Calculated properties

Compound, Space group, System, experimental value, Method, Remark, Result
ZrRuOsAl, F-43m, -, -, DFT (r2SCAN), -, stiffness matrix element C44 89.78 GPa; ν_VRH 0.317; vL (polycrystal) 5.552 km/s; transverse elastic wave velocity in the polycrystal 2.877 km/s; θD^el 384.8 K
chromium sesquioxide, Immm, spins parallel, Cr2O3 (R-3c): volume 9.66 Å³/atom (diffraction), DFT (r2SCAN), -, volume per atom 10.3 Å³/atom
KBaP, F-43m, +2.4% biaxial strain in the (110) plane, -, DFT (r2SCAN), -, directionally averaged hole effective mass (harmonic mean) 1.374 m₀; strain energy Es 5.388 meV/atom; average in-plane stress (tensile positive) 1.010 GPa
Ge3Si2C, P3m1, +3% shear strain between [11-20] and [0001], -, GFN1-xTB (tight binding), -, D(E) averaged from about 0.2 eV below to about 0.2 eV above EF 0.064 states/eV per atom; strain energy Es 1.385 meV/atom; tangential stress 0.785 GPa
Mn2Pt3Au3, Pmmm, -, -, DFT (r2SCAN), -, softest optical mode frequency at q = 0 (negative if unstable) 68.20 1/cm
C4H20B4Cl2N2O6, P-1, at 3 GPa, -, PET-OMat-S+D3(BJ) (machine-learned potential), -, volume per atom 8.1 Å³/atom
Ca2Ge3O8, C2/m, -, -, TM, doubtful, directionally averaged hole effective mass (harmonic mean) 2.458 m₀
YScN2, R-3m, -, -, PET-MAD-S 1.6 (machine-learned potential), -, volume per atom 13.0 Å³/atom